First-principles data

HSE predicts that a SrMg2F6(11-20) slab (space group #162) (10.5 Å slab) has a computed band gap of 8.2 eV.

r2SCAN+SOC predicts that Li2MnBr2Cl2 (space group #25) has a computed band gap of 2.9 eV.

HSE12 gives a beta-dicobalt diphosphate(110) slab (5.0 Å slab) a computed band gap of 5.3 eV.

r2SCAN+SOC gives the (110) surface of Y3Cu (space group P4/mmm) (7.3 Å film) a computed band gap of 0.0 eV.

HSE predicts that the (101) surface of MgHf4Zn (space group P4/mmm) (12.2 Å film) has a computed band gap of 0.0 eV.

rVV10 gives a two-dimensional structure of PdSe6I2 (space group #2) (3L) a computed band gap of 0.6 eV.

WC predicts that a KRhSe2(10-10) slab (space group #164) (9.9 Å slab) has a computed band gap of 0.2 eV.

evGW@r2SCAN predicts that Te3SeO8 (space group #6) has a computed band gap of 5.5 eV.

vdW-DF2 gives Y5LuRu4Ni2 (space group #139) a computed band gap of 0.0 eV.

MS2 predicts that MgAl2Te4 (space group #40) has a computed band gap of 1.5 eV.

HSE predicts that CsErS2 (space group #166) has a computed band gap of 0.5 eV.

GGA-PBEsol gives a CSi7(100) slab (space group #12) (7.5 Å slab) a computed band gap of 0.0 eV.

HSE gives a Mg3SSe2(010) slab (space group #9) (12.4 Å slab) a computed band gap of 3.8 eV.

HSE gives a MgCdZnTe3(010) slab (space group #44) (8.9 Å slab) a computed band gap of 2.6 eV.

r²SCAN gives CaZnOS (space group P63mc) a computed band gap of 3.4 eV. When CaZnOS (P63mc) is measured, the band gap is 3.7 eV (experimental value quoted from Sambrook et al. 2007).

HSEsol gives TiHf2NbC4 (space group #160) a computed band gap of 0.0 eV.